compound & symmetry & case & measured & functional & remark & result \\
\hline
PbZnSe2 & R3m & - & - & PET-MAD-S 1.6+D3(BJ) (machine-learned potential) & - & volume per atom 29 Å³ per atom \\
tetragonal CuSnO2 & P4mm, No. 99 & - & - & MACE-MPA-0 (machine-learned potential) & doubtful: it includes the strain energy of another functional's geometry & formation energy from the elements -0.9 eV/atom \\
InGaAlAs3 & P3m1 & (11-20) surface, 8.2 Å film & - & r²SCAN & doubtful: it includes the strain energy of another functional's geometry & γ_surf 0.6 J m⁻² \\
4H-zinc sulfide & P6_3mc, No. 186 & As atom occupying a S lattice site (site 1 of 2), on 1 of 16 sublattice sites & - & PBEsol & doubtful: the moment doesn't fit the electron count, so bands are partly filled on this k-mesh & cell spin magnetic moment 0.556 μB; largest atomic spin magnetic moment 0.121 μB \\
YRh2Ge2 & I4/mmm & - & volume = 17.18 Å³/atom (diffraction) & PBEsol & - & volume per atom 17 Å³ per atom \\
NaNbSe2 & P63/mmc & Ba substituting for Na, under +1.2% of biaxial strain in the (0001) plane, 12.5% Ba & - & PBEsol & - & unit-cell parameter a 3.559 Å; c-axis lattice parameter 15.10 Å; ⟨d⟩ from the doped site to its 6 NNs 3.082 Å; relative change in mean atomic volume 2.263 % \\
monoclinic Rb4PdPtC4 & C2/m, No. 12 & - & - & PBE & doubtful & electron effective mass 0.38 m0 \\
trigonal SnSi5C6 & P3m1, No. 156 & B atom occupying a C lattice site (site 6 of 6), on 1 of 24 sublattice sites & - & HSE06 & - & computed max. energy gap near E_F 1.547 eV; computed energy gap between occupied and unoccupied states 0.000 eV \\
layered LiTiO2 & - & (11-20) surface plane, 4.3 Å thick film & - & PBEsol & - & nearest-neighbor distance averaged over all atoms 1.924 Å; film thickness (nucleus to nucleus) 2.853 Å; closest atom–atom distance 1.898 Å \\
monoclinic ZnCd2Hg3S3Te3 & Cm, No. 8 & (0 1 0) surface plane, 13.0 Å thick film & - & PET-OMat-S+D3(BJ) (machine-learned potential) & - & γ_surf 0.3 J m⁻² \\
alpha-PbO2-type GeO2 & Pbcn & (001) surface, 9.7 Å film & bulk GeO2 (rutile, P42/mnm): band gap = 4.6 eV (single crystal, spectroscopic ellipsometry) & r²SCAN+D3(BJ) & - & computed bandgap energy 2.8 eV \\
monoclinic In2AlGaAs3Sb & Pm, No. 6 & - & - & PBEsol & - & unit-cell parameter a 6.910 Å; b-axis length 4.210 Å; c-axis lattice parameter 7.356 Å \\